DFT results

ordered Zr$_{0.5}$Ti$_{0.5}$O$_{2}$ (C2), +3% biaxial strain in the (001) plane by evGW0@PBEsol → calculated min. direct gap 5.770 eV [experiment: unstrained Zr0.5Ti0.5O2 (alloy, Pbcn): band gap 3.65 eV (diffuse reflectance at room temperature)]
Zr2Ta3Ir (R-3m) by r2SCAN → room-temperature resistivity 18.2 μΩ-cm
Sc$_{2}$InYN$_{4}$ (P2/m) by N12 → harmonic mean of the directional hole effective masses 0.423 mₑ, Voigt–Reuss–Hill shear modulus 122.5 GPa, isotropic Young's modulus in the Voigt–Reuss–Hill (VRH) scheme 302.4 GPa, Poisson's ratio ν$_{H}$ in the Hill approximation 0.234, v$_{L}$ (polycrystal) 7.689 km s⁻¹
AgAl$_{7}$ (P2/m) by SG4 → cell volume per atom 16.2 Å3/atom
MnHgS$_{2}$ (Pmc2$_{1}$) by r2SCAN (remark: not the ground state) → crystallographic density D$_{x}$ 5.544 g/cm3, mean nearest-neighbor separation 2.459 Å, a-axis lattice constant 4.085 Å, b-axis length 7.034 Å, unit cell dimension c 6.665 Å, average distance from the Mn site to its 4 nearest neighbors 2.427 Å
InSn (Pm$\bar{3}$m) by PET-MAD-S 1.6 (machine-learned potential) (remark: without LO-TO splitting) → top zone-centre optical mode 87 1/cm
RuNi3 (I4/mmm) by HSE06 (remark: doubtful: the cells may be in different spin or electronic states, so their differences needn't come from the stated change) → DOS within ~0.2 eV of E$_{F}$ 0.587 states/eV per atom
Mg$_{6}$Ag$_{2}$Pd (P$\bar{3}$m1) by MACE-MPA-0 (machine-learned potential) → lowest q = 0 optical phonon frequency ν$_{opt}$ (minus sign if imaginary) 47.12 1/cm
V2Ag (Fmmm) by HSE12s → calculated VBM–CBM gap 0.00 eV
KInS (P2$_{1}$/m), +3% biaxial strain in the (001) plane by PET-OMat-S (machine-learned potential) → cell volume per atom 33.6 Å3/atom
Pd$_{2}$AgZn (Fm$\bar{3}$m), at 12 GPa by PBEsol → cell volume per atom 13.8 Å3/atom
gamma-TiAl (P4/mmm), -1% uniaxial strain along [001] by HISS → calculated VBM–CBM gap 0.00 eV [experiment: unstrained TiAl (phase not stated): band gap 0 eV (metallic, no gap)]